formula; symmetry; system; method; remark; result; experimental value
FeO; Fm-3m; +2% biaxial strain in the (001) plane; r2SCAN; -; "N(E) within ~0.2 eV of E_F 0.562 states/eV per atom; mean magnitude of the group velocity on the Fermi surface 3.417 10⁵ m/s; spin polarization near E_F -100 %; highest spin moment of any atom 3.666 μB"; FeO (Fm-3m): ordered moment 4.03 μB (for Fe, for the composition Fe₀.₉₉O, at 8 K, by neutron diffraction, on a powder)
C; R-3; -; PW91; -; cell volume per atom 5.7 Å³ per atom; C (Fd-3m): volume 5.67 Å³/atom (293 K, diffraction)
Hf3CN2; P-3m1; ε_[0001] = +2%, uniaxial; PET-OMat-S (machine-learned potential); -; "energy relative to the unstrained structure 5.021 meV/atom; tension-positive uniaxial stress 6.744 GPa"; -
Co3Ti3GeSi2; P-62m; -; SevenNet-l3i5 (machine-learned potential); without LO-TO splitting; maximum zone-center phonon frequency (no LO-TO splitting) 386 cm⁻¹; -
Pb2AlPd3Br2; Imm2; -; rev-vdW-DF2; -; formation enthalpy -0.35 eV per atom; -
TiZrPb2O6; I4mm; -; r2SCAN; doubtful: it relaxed to a cell whose proportions differ from the given one's by over 8%; cell volume per atom 13.5 Å³ per atom; -
PbSi5C6; P3m1; -1.6% (10-10) biaxial strain; PBEsol; -; cell volume per atom 11.2 Å³ per atom; -
Cr3LiO8; Pnnm; -; r2SCAN; not the ground state; highest spin moment of any atom 2.302 μB; -
Co2Rh2Ru2TiTa; Pmmm; +1.2% (001) biaxial strain; PBEsol; -; "a-axis length 3.734 angstrom; length of lattice vector b 3.827 angstrom; cell length c 7.449 angstrom; volumetric mass density 11.77 g/cm3; average nearest-neighbor distance ⟨d_NN⟩ 2.629 angstrom; smallest first-neighbour distance of tantalum 2.657 angstrom"; -
HfSiO4; F-43m; +2% biaxial strain in the (001) plane; PBE; -; computed minimum direct energy gap 4.684 eV; -
h-BN; P63/mmc; -3% biaxial strain in the (0001) plane; rev-vdW-DF2; doubtful; hole effective mass (harmonic mean over directions) 1.095 m_0; -
Sb2Se2Te; R3m; +2% biaxial strain parallel to (0001), zero out-of-plane strain; HSE06; doubtful: the step to a band edge, which was taken from another method's bands, may not hold here; computed minimum direct energy gap 0.295 eV; -
CoAgCu6; P4/mmm; -3% biaxial strain in the (001) plane; PBEsol; -; "N(E) within ~0.2 eV of E_F 0.631 states/eV per atom; spin polarization near E_F -62.49 %; highest spin moment of any atom 1.327 μB"; -
AlInO3; Cm; -; MACE-MPA-0 (machine-learned potential); -; incompressibility 89 GPa; -
MnLiF4; Pbcn; -; PBE+U; -; "a-axis length 4.608 angstrom; length of lattice vector b 11.32 angstrom; cell length c 5.118 angstrom"; -
Nb2TiCN2; I4mm; shear strain of +2.25% between the [001] and [100] directions; PBE; -; "average nearest-neighbor distance ⟨d_NN⟩ 2.153 angstrom; smallest first-neighbour distance of carbon 2.074 angstrom; maximum first-shell bond length around carbon 2.200 angstrom"; -
CdLa2O4; I4/mmm; at 4 gigapascals; PBEsol; -; "a-axis length 4.191 angstrom; cell length c 11.84 angstrom; volumetric mass density 7.257 g/cm3; average nearest-neighbor distance ⟨d_NN⟩ 2.273 angstrom; ⟨d⟩ from the La site to its 4 NNs 2.405 angstrom"; -
Sb2S3; -; 2D form; PBE; -; electron affinity (EA) 5.20 eV; -
Ga2SeS; -; 2D form; WC; without LO-TO splitting; maximum zone-center phonon frequency (no LO-TO splitting) 347 cm⁻¹; -
Sn2Cu3Ag3; Pmm2; -; vdW-DF-C09; -; cell volume per atom 16.2 Å³ per atom; -
Al12WNbTa2; Pmmm; -; PBEsol; -; minimum optical phonon frequency ω_min at the Γ point (imaginary modes negative) 105.4 cm⁻¹; -
MgCuO2; P4/mmm; -; PBEsol; -; N(E) within ~0.4 eV of E_F 0.353 states/eV per atom; -
L11 CuNi; -; -1% (0001) biaxial strain; PBEsol; -; "mean magnitude of the group velocity on the Fermi surface 3.646 10⁵ m/s; highest spin moment of any atom 0.088 μB; energy relative to the unstrained structure 2.939 meV/atom; direction-averaged in-plane stress σ_ip (positive for tension) -4.340 GPa"; -
NiAs-type MoN; -; -; vdW-DF-C09; -; N(E) within ~0.2 eV of E_F 0.811 states/eV per atom; -
RhFeAgF6; P42nm; -; r2SCAN; -; net magnetization 0.45 μ_B/atom; -
elpasolite BiNaCs2F6; -; -; HSE06@PBE; -; computed minimum direct energy gap 6.591 eV; -
FeSe; -; 2D form, in-plane strain: +1.6%, biaxial; PBE; doubtful; vacuum work function 4.42 eV; -
LaSb2As3; P-6m2; +1.5% (10-10) biaxial strain; revPBE; doubtful; N(E) within ~0.2 eV of E_F 0.341 states/eV per atom; -
Ge3Si13; Pm; +1.5% (001) biaxial strain; PBE; -; "maximum first-shell bond length around germanium 2.449 angstrom; ε_⊥ (normal to the (001) plane) -0.565 %"; -
CaZnTe2; R-3m; -; PET-OMat-S (machine-learned potential); -; minimum optical phonon frequency ω_min at the Γ point (imaginary modes negative) 50.52 cm⁻¹; -
PbGaIn10; C2; -; r2SCAN; -; computed energy band gap 0.00 eV; -
AlB3N3Sb; Pmm2; -; PBE+D3(BJ); doubtful; N(E) within ~0.2 eV of E_F 0.116 states/eV per atom; -